Calculated properties

trigonal GeSi2 [No. 164], at a pressure of 1 GPa / GGA-PBEsol / computed minimum vertical band gap: 1.183 eV
Zn2HfO4 [C2/m], +0.5% biaxial strain in the (010) plane / HSE / computed minimum vertical band gap: 4.518 eV / E_strain: 0.530 meV per atom / average of the two in-plane principal stresses (tension taken as positive): 1.310 GPa
baddeleyite-type NbNO / DSH / computed minimum vertical band gap: 3.056 eV [observed: NbNO (P21/c): band gap 2.1 eV (film)]
tetragonal MnAlGe (manganese aluminum germanide) [No. 107] / BEEF-vdW / computed minimum vertical band gap: 0.613 eV
Al2AsSb [P3m1], at 1 GPa / AM05 / computed minimum vertical band gap: 0.354 eV
rhombohedral Cu2TeBr6 [No. 148], under uniaxial strain of +1.2% in the [1-100] direction / HSE06+D3 / computed minimum vertical band gap: 2.574 eV / E_strain: 0.394 meV per atom
tetragonal SiO2 (silica) [No. 122], under uniaxial strain of +3% in the [110] direction / SCAN+rVV10 / computed minimum vertical band gap: 6.331 eV [observed: unstrained SiO2 (P42/mnm): optical gap 8.75 eV (single crystal, 290 K, optical absorption threshold)]
rhombohedral InAl3P4 [No. 160] / HSE / computed minimum vertical band gap: 2.827 eV
Sc7GaN8 [Cmmm], on the lattice of Sc7InN8 / DSH / computed minimum vertical band gap: 1.603 eV
monoclinic Sr4GeSI2 [No. 10] / HSE / computed minimum vertical band gap: 0.648 eV
tetragonal ZrO2 (zirconia) [No. 137] / DD-RSH-CAM / computed minimum vertical band gap: 6.718 eV [observed: ZrO2 (tetragonal, P42/nmc): smallest direct gap 5.87 eV (film, nanostructure, 5 nm layers in Al2O3 nanolaminate, Al2O3 absorption subtracted, optical transmission and reflection)]
monoclinic KRbAl2Se4 [No. 6] / HISS+SOC / computed minimum vertical band gap: 4.147 eV
BeTe [F-43m], -0.5% uniaxial strain along [001] / r²SCAN / computed minimum vertical band gap: 3.999 eV [observed: unstrained BeTe (F-43m): smallest direct gap 4.1 eV (298 K)]
chalcopyrite zinc tin nitride [No. 122] / r²SCAN+D3(BJ) / computed minimum vertical band gap: 0.414 eV
cubic MgHg3S4 [No. 215] / MGGAC / computed minimum vertical band gap: 1.382 eV
rhombohedral CsBr (cesium bromide) [No. 160] / DD-r²SCANH / computed minimum vertical band gap: 7.148 eV [observed: CsBr (Pm-3m): band gap 7.5 eV (mean value)]
monoclinic Au2HgSiS3Se [No. 8] / r²SCAN / computed minimum vertical band gap: 0.704 eV
cubic zinc selenide, under uniaxial strain of +1% in the [110] direction / HSE / computed minimum vertical band gap: 2.391 eV [observed: unstrained ZnSe (F-43m): band gap 2.8 eV (bulk)]
orthorhombic AlBN2 [No. 26], (100)-plane biaxial strain: -3.6%, cell clamped out of plane / WC / computed minimum vertical band gap: 4.750 eV
orthorhombic InGa2P2Sb [No. 44], -2.25% axial strain along [010] at fixed cross-section / HSE / computed minimum vertical band gap: 0.990 eV / E_strain: 5.300 meV per atom / uniaxial tensile stress (negative in compression): -3.109 GPa
cubic LiScPtSn [No. 216] / rMS-RPBEl / computed minimum vertical band gap: 1.449 eV
orthorhombic Ag2ZnGeS2Se2 [No. 42] / HSE / computed minimum vertical band gap: 1.110 eV
monoclinic BiSb3Se4Te2 [No. 8] / HSE / computed minimum vertical band gap: 0.594 eV
orthorhombic KAlSeTe [No. 24] / DD-r²SCANH / computed minimum vertical band gap: 4.157 eV
orthorhombic Hf3N2O3 [No. 63], at the lattice parameters of Ti3N2O3 / HSE / computed minimum vertical band gap: 4.654 eV
rhombohedral Ba2BiNbO6 [No. 148], +2% equibiaxial strain in (0001) / HSE / computed minimum vertical band gap: 3.184 eV [observed: Ba2BiNbO6 (double perovskite, R-3): smallest direct gap 3.24 eV (film, UV-vis transmission and reflection)]
monoclinic In2O3 (indium oxide) [No. 12], at the lattice parameters of Sc2O3 / GW (G₀W₀@PBEsol) / computed minimum vertical band gap: 2.560 eV [observed: unstrained In2O3 (cubic, Ia-3): band gap 2.8 eV]
Rb2AuAgTe2 [C2/m], on the lattice of Rb2AuAgSe2 / GGA-PBEsol / computed minimum vertical band gap: 1.314 eV
α-boron [No. 166], at a pressure of 2.5 GPa / DFT-LDA / computed minimum vertical band gap: 1.657 eV [observed: B (amorphous): smallest direct gap 1.38 eV (film, from spectral dependence of imaginary permittivity, optical constants)]
tetragonal CuAlI4 [No. 82] / HSE / computed minimum vertical band gap: 3.812 eV
orthorhombic H5NF2 [No. 44] / PBEsol+D3(BJ) / computed minimum vertical band gap: 7.287 eV
monoclinic CsKLi2ZrTe4 [No. 3] / WC / computed minimum vertical band gap: 1.648 eV